{"compound": "AuGeNbO5", "space_group": "P3", "method": "DFT-r2SCAN", "E_form [eV/atom]": -1.87}
{"compound": "In₂TeSe₅", "space_group": "P1", "method": "r2SCAN+rVV10", "E_form [eV/atom]": -0.40}
{"compound": "La₃Si₃Sb", "space_group": "C2/m", "method": "DFT-r2SCAN", "theoretical density [g/cc]": 5.26, "energy above the lowest-energy combination of other phases [meV/atom]": 57, "E_coh per atom [eV/atom]": 4.98, "DOS at EF [per eV per atom]": 0.37}
{"compound": "TiRu₂P₃", "space_group": "Pmn2₁", "method": "r2SCAN+rVV10", "remark": "the magnetic order is undecided", "highest magnetic moment on any atom [Bohr magnetons]": 0.16, "μ0M [T]": 0.02, "absolute DOS spin polarization at EF [%]": 10, "energy of the lowest non-ferromagnetic order relative to the ferromagnetic state [meV per magnetic atom]": 0.0}
{"compound": "Lu₂Zr₂O₇", "space_group": "Amm2", "method": "DFT-r2SCAN", "E_form [eV/atom]": -3.71}
{"compound": "MnCoB (131)", "space_group": "Fmmm", "method": "DFT-r2SCAN", "specific surface energy [J m⁻²]": 2.37}
{"compound": "LaTaON₂", "space_group": "I2₁2₁2₁", "method": "DFT-HSE06", "calculated smallest valence-to-conduction band separation at the same k-point [eV]": 2.05, "measured": "LaTaON2 (alloy, Imma): band gap = 2.0 eV (optical measurement)"}
{"compound": "PrY₃H₆", "space_group": "R3̄m", "method": "r2SCANh", "theoretical density [g/cc]": 4.67, "energy above the lowest-energy combination of other phases [meV/atom]": 42}
{"compound": "Ca₃C₃Se", "space_group": "P6̄m2", "method": "diffusion Monte Carlo on cohesion (with LDA's fixed nodes)", "atomisation energy per atom calculated with diffusion QMC [eV/atom]": 5.14}
{"compound": "Ca2PbSnPo3Te", "space_group": "Pmmm", "system": "(001) surface", "method": "r2SCAN+rVV10", "specific surface energy [J m⁻²]": 0.38}
{"compound": "Co2MnO5(OH)", "space_group": "Pmn21", "method": "DFT-r2SCAN", "theoretical density [g/cc]": 5.58, "energy above the lowest-energy combination of other phases [meV/atom]": 22}
{"compound": "SrCaNd2Co4", "space_group": "P3m1", "method": "DFT-r2SCAN", "E_form [eV/atom]": 0.04}